Simulation summary

## Mg2Zn2SSe3 [P3m1]
DFT (LDA) results
calculated widest gap near the Fermi level: 1.629 eV
calculated gap between filled and empty levels: 1.629 eV

## MgCuAl2 [Cmcm]
BLYP results
remark: doubtful: it includes the strain energy of another functional's geometry
energy of formation: -0.23 eV/atom
observed: formation enthalpy -63.3 kJ/mol

## TlCl (thallium chloride) [Fm-3m]
DFT (PBE) results
highest zone-centre vibration of the computed cell: 58.74 cm⁻¹

## Ni2SbAs [P-6m2]
MACE-MPA-0 (machine-learned potential) results
energy of formation: -0.25 eV/atom

## β-molybdenum ditelluride, free-standing 2D crystal, 2L
DFT (LDA) results
remark: doubtful
density of states within about 0.2 eV of the Fermi level: 0.310 states/eV per atom

## Ga<sub>2</sub>AlP<sub>3</sub> (100) [Cmc2<sub>1</sub>], 11.6 Å thin film
rSCAN results
calculated smallest direct gap: 2.059 eV

## Sn3Ge5S3Se5 [Pm]
DFT (r2SCAN) results
hole mass (harmonic mean over directions): 0.379 m_e

## Ga<sub>5</sub>N<sub>2</sub>P<sub>2</sub>As (11-20) [R3m], 3.6 Å thin film
DFT (LDA) results
mean distance to the nearest neighbour: 2.023 Å
distance between the film's outermost nuclei: 2.815 Å
shortest distance between two atoms: 1.830 Å